| Compound | Space group | experiment | Theory | Formation enthalpy [eV per atom] |
|---|---|---|---|---|
| SrSb4Se4 | P-3m1 | - | vdW-DF-cx | -0.57 |
| La3Ti2Ge4N11 | Pba2 | - | DFT (r2SCAN) | -1.01 |
| ordered Zr0.5Ti0.5O2 | Pca21 | ZrTiO4 (alloy, Pbcn): formation enthalpy -2024 kJ/mol, or -3.496 eV/atom (298.15 K, oxide-melt solution calorimetry) | hybrid DFT (HSE06) | -3.38 |
| TaO5As | C2 | - | r2SCANh | -2.22 |
| Ta3N2 (tantalum nitride) | R-3c | - | DFT (r2SCAN) | -1.06 |
| Na3P (sodium phosphide) | P213 | Na3P (Na3As type, P63/mmc): formation enthalpy -32 kcal/mol | DFT (r2SCAN) | -0.42 |
| CuB4As3S2 | I-4m2 | - | DFT (r2SCAN) | -0.18 |
| Fe-Co-Ga compound Fe3Co4Ga | R-3m | - | DFT (r2SCAN) | -0.24 |
| Li5Cu3Ti4O12 (lithium copper titanium oxide) | C2/m | - | r2SCAN+U | -2.53 |
| Li-Ir compound Li2Ir | P6/mmm | - | DFT-PBEsol | -0.13 |
| BaYHfN3 (barium yttrium hafnium nitride) | C2/c | - | HSEsol | -1.62 |
| Mg2Hf2Te4IBr3 | P-3m1 | - | r2SCAN+rVV10 | -1.27 |
| Ba3LaAlTiO8 | Pc | - | DFT (r2SCAN) | -3.33 |
| VCuLi2Se2S2 | P2 | - | DFT (r2SCAN) | -1.01 |
| Pm3Pd20As6 (promethium palladium arsenide) | Fm-3m | - | DFT (r2SCAN) | -0.64 |
| ZrAsTe | C2/m | - | DFT (r2SCAN) | -0.74 |
| Ba2NdFeO6 (barium neodymium iron oxide) | Fm-3m | - | r2SCAN+U | -2.63 |
| TiO2-OI | - | formation enthalpy -941.8 kJ/mol (brookite, 298 K) | HSE06+D3 | -3.15 |
| Ag-Zn compound AgZn3 | Pnma | AgZn3 (P63/mmc): formation enthalpy -21.8 kJ/mol (298 K) | DFT (r2SCAN) | -0.01 |
| Sr4Ta2O9 (strontium tantalum oxide) | P-3c1 | - | hybrid DFT (HSE06) | -3.06 |
| AlSi3C3N | P3m1 | - | hybrid DFT (HSE06) | -0.56 |
| Cu4Co3AlO8 (copper cobalt aluminum oxide) | R-3m | - | r2SCAN+U | -1.39 |
| Y5Ni2Bi | I4/mcm | - | DFT (r2SCAN) | -0.48 |
| SbAsTe2S | P3m1 | - | r2SCAN+rVV10 | -0.10 |
| LaNbVB6 (lanthanum niobium vanadium boride) | Amm2 | - | DFT (r2SCAN) | -0.58 |
| GaHfTe (gallium hafnium telluride) | P4/nmm | - | r2SCAN+D4 | -0.64 |
| LiCa2C6S2 | R3m | - | DFT-PBEsol | -0.77 |
| Ir6Ga2B | I4/m | - | r2SCAN+rVV10 | -0.20 |
| Li2PbNiO4 (lithium lead nickel oxide) | P2/c | - | r2SCAN+U | -1.55 |
| Li-Ir-Ga-Sn compound LiIr2Ga2Sn | P63/mmc | - | DFT (r2SCAN) | -0.43 |
| SrMgZnN2 (strontium magnesium zinc nitride) | P3m1 | - | DFT (r2SCAN) | -0.68 |
| Hf4Cr3Na2Si3O24 | C2 | - | DFT (r2SCAN) | -2.77 |